Simulation summary

r²SCAN+rVV10 gives ordered Cs₀.₄Li₀.₆I [No. 12] a volume per atom of 37.9 A^3/atom.
DFT (PBE) gives Cs₆RbSbTe [No. 174] a volume per atom of 67.0 A^3/atom.
r²SCAN+rVV10 gives ThI2Cl2 [C2/m] a volume per atom of 37.8 A^3/atom.
r²SCAN+U predicts that O₄TaTi [No. 12] has a volume per atom of 11.5 A^3/atom.
r²SCAN+U predicts that Fe₇MoO₁₂ [No. 12] has a volume per atom of 11.1 A^3/atom.
r²SCAN+U predicts that layered lithium iron(III) oxide has a volume per atom of 8.5 A^3/atom.
r²SCAN+D4 predicts that Br₅Mo₂Te [No. 12] (spin polarization neglected) has a volume per atom of 27.1 A^3/atom.
DFT (PBE) gives magnesium hexafluorotitanate [No. 225] a volume per atom of 14.8 A^3/atom.
r²SCAN+rVV10 predicts that Bi₂InK₂Na [No. 72] has a volume per atom of 35.5 A^3/atom.
r²SCAN+rVV10 predicts that cobalt oxide hydroxide [No. 33] (spin polarization neglected) has a volume per atom of 6.8 A^3/atom. As measured, CoO(OH) (P63/mmc) has a volume of 7.77 Å³/atom (diffraction).
r2SCAN meta-GGA predicts that CoMn₆Ti₄V [No. 166] has a volume per atom of 14.3 A^3/atom.
r2SCAN meta-GGA predicts that K₂RhTl [No. 225] has a volume per atom of 30.2 A^3/atom.
HSE06 hybrid DFT gives CsCu5Se3 [Pmma] a volume per atom of 21.4 A^3/atom. Experimentally, it has a volume of 20.49 Å³/atom (300 K, diffraction).
DFT (PBE) gives orthorhombic indium(I) chloride a volume per atom of 34.0 A^3/atom. In experiments on InCl (P213), the volume is 29.56 Å³/atom (diffraction).
r2SCAN meta-GGA predicts that Pd5Bi [Cmme] has a volume per atom of 16.4 A^3/atom.
r²SCAN+U gives Br₃CoRb [No. 221] a volume per atom of 28.6 A^3/atom.